DFT results

formula  space group  case  experimental value  functional  cell volume per atom [Å³ per atom]
PdIr₃GeSi₃  R3, no. 146  -  -  r²SCAN  13.8
CoPdSi₄  R-3m, no. 166  -  -  SCAN+rVV10  13.8
NbAg3Zn2  P4/mmm  -  -  PET-OMat-S (machine-learned potential)  16.7
LiLa₂RuO₆  C2/m, no. 12  (001) plane strained biaxially by -1.2%  unstrained LiLa2RuO6 (P21/c): volume = 12.20 Å³/atom (diffraction)  HSE  11.9
wurtzite SnC  -  -  -  PET-MAD-S 1.6 (machine-learned potential)  16.1
SbTeSe4  C2/c  -0.75% biaxial strain in the (001) plane  -  r2SCAN+D3(BJ)  26.6
CsInBiH  P3m1, no. 156  (0001) plane strained biaxially by +2%  -  r2SCAN+rVV10  33.4
TiPt₂Al  Fm-3m, no. 225  -  -  BEEF-vdW  15.6
Mg₂As₂O₇  P-1, no. 2  -  Mg2As2O7 (C2/m): volume = 11.77 Å³/atom (diffraction)  r²SCAN  11.9
cubic perovskite LaGaO₃  -  -  LaGaO3 (Pnma): volume = 11.78 Å³/atom (diffraction)  HSE  11.6
In₂Al₄AsPSb₄  Cm, no. 8  -  -  GGA-PBEsol  28.3
SbIn₃S₄Te₂  Cm, no. 8  -  -  GGA-PBEsol  31.4
La3CuSiS7  P63  -  -  HSE  22.5
ordered SnCdTe₀.₇₅Se₁.₂₅  Cmm2, no. 35  -  -  r2SCAN+rVV10  31.0
ordered Sc₂P₀.₅As₀.₅Bi  P2/m, no. 10  (010) plane strained biaxially by -3%  -  GGA-PBEsol  21.6
LiAgCrO₄  I-4, no. 82  +3.6% [001] uniaxial strain  -  HSE  15.0